[GW (G0W0 from r2SCAN)] silver hexacyanocobaltate(III) (space group P-31m): computed VBM–CBM gap = 5.47 eV
[r2SCAN meta-GGA] Al2 Sc1 Zn1 (space group P4/mmm): worst-axis resistivity scaling figure of merit ρ0 × λ = 14.4 ×10⁻¹⁶ Ω m²
[r2SCAN+U] F6 Ti1 V1 (space group R-3): V quadrupolar coupling constant CQ (absolute value) = 0.187 MHz, highest nuclear quadrupole resonance frequency of vanadium = 0.040 MHz, Vzz at the F nucleus = 8.24 ×10²¹ V/m², F quadrupolar asymmetry parameter ηQ = 0.09
[HSE06 hybrid DFT] La3 S6 Sc1 (space group Pnnm): computed VBM–CBM gap = 1.32 eV
[r2SCAN+rVV10] Ba3 Bi1 P1 (space group P2_1/c): density-of-states mass of conduction electrons = 0.38 m_e, conduction-band effective DOS at 300 K = 5.8e+18 cm⁻³, energy separation between the two lowest conduction bands = 0.00 eV, mh = 2.0 m_e, hole DOS mass mdh = 5.2 m_e, effective density of states in the valence band at 300 K = 3e+20 cm⁻³
[r2SCAN+rVV10] Cd1 Cs1 Lu1 Te3 (space group Cmcm): E(VB) − E(VB−1) = 0.05 eV
[r2SCAN meta-GGA] Sc2CoP (space group P21/m): average QTAIM charge of Sc = 1.51 e, average QTAIM charge of Co = -1.34 e, average QTAIM charge of P = -1.68 e
[HSE06 hybrid DFT] Cs1 Si1 Te3 (space group Cc): computed VBM–CBM gap = 1.80 eV
[r2SCAN+rVV10] La2SI2 (space group R-3m): D(EF) with spin-orbit interaction = 0.28 per eV per atom
[r2SCAN meta-GGA] Ag5 O4 Sb1 (space group C2/m): ωp = 2.91 eV, rms electron group velocity at EF = 6.11 ×10⁵ m/s, product of resistivity and mean free path = 36.4 ×10⁻¹⁶ Ω m², ωp,min = 1.70 eV, highest plasma frequency ωp in any direction = 4.02 eV, ρλ product along the best axis = 19.8 ×10⁻¹⁶ Ω m²
[r2SCAN+rVV10] Ag2 In1 Se3 (space group Cc): elastic stiffness C11 = 69.2 GPa, elastic stiffness C12 = 48.2 GPa, elastic stiffness C13 = 46.7 GPa, elastic stiffness C22 = 74.0 GPa, elastic stiffness C23 = 46.9 GPa, elastic stiffness C33 = 73.7 GPa
[r2SCAN+rVV10] Np2 Se6 Tl2 Zr1 (space group C2/m): electron effective mass along b = 0.23 m_e, effective electron mass at 3° to the a direction = 0.81 m_e, effective electron mass at 3° to the ab-plane normal = 2.6 m_e
[r2SCAN+rVV10] Rb2 S1 Se2 Tl2 (space group C2/m): formation energy = -0.80 eV per atom
[r2SCAN meta-GGA] Ca1 Fe1 Sn3 (space group I4mm): worst-axis resistivity scaling figure of merit ρ0 × λ = 24.5 ×10⁻¹⁶ Ω m², degree of transport spin polarisation = 44 %
[r2SCAN meta-GGA] Ir2 Sb2 Ta1 Y1 (space group Pmn2_1): band-gap shift per unit pressure = -3.7 meV/GPa, computed band-gap deformation potential dE_g/d ln V = 0.53 eV, bulk modulus B = 144 GPa
[r2SCAN meta-GGA] Zr2BiS (space group R3m): average QTAIM charge of Zr = 1.47 e, average QTAIM charge of Bi = -1.13 e, average QTAIM charge of S = -1.81 e
[r2SCAN+rVV10] Bi1 Pu3 Rb3 Se8 (space group C2/m): average QTAIM charge of Rb = 0.80 e, average QTAIM charge of Bi = 1.20 e, average QTAIM charge of Pu = 1.78 e, average QTAIM charge of Se = -1.12 e
[r2SCAN meta-GGA] SrAu4Al2 (space group I4/mmm): volume per atom = 19.1 A^3/atom
[r2SCAN+rVV10 shifted to the HSE06 gap] molybdenum ditelluride (space group Cmce): index of refraction along a at a wavelength of 589 nm = 5.13, n (E ∥ b, λ = 589 nm) = 5.01, nc(589 nm) = 4.00 [measured: MoTe2 (2H, P63/mmc): refractive index = 4.84 (at 1550 nm, in the basal plane, spectroscopic ellipsometry), refractive index = 3.3 (at 1550 nm, along c, spectroscopic ellipsometry)]
[r2SCAN+SOC] Ca1 Cl8 Cs3 Rb3 (space group R-3m): SOC-induced valence-band spin splitting = 0.00 meV, k-linear spin-splitting coefficient of the valence band = 0.00 eV Å, spin-orbit-induced spin splitting in the conduction band = 0.00 meV, SOC-induced spin-splitting parameter α (conduction band) = 0.00 eV Å
[r2SCAN meta-GGA] As1 Hg1 O3 (space group P-31m): me* in the ab plane = 0.29 m_e, electron effective mass along c = 0.15 m_e
[r2SCAN+rVV10] Cs3GeSe3 (space group C2/m): formation energy = -1.21 eV per atom
[r2SCAN meta-GGA] C15b LaMgNi4: average QTAIM charge of La = 1.14 e, average QTAIM charge of Mg = 1.51 e, average QTAIM charge of Ni = -0.66 e
[r2SCAN meta-GGA] Al10 Sr7 (space group R-3m): abs. cross section per particle volume (small sphere in water, 400–700 nm) = 17 μm²/μm³, abs. cross section per particle volume (small sphere in water, 700–1350 nm) = 5.6 μm²/μm³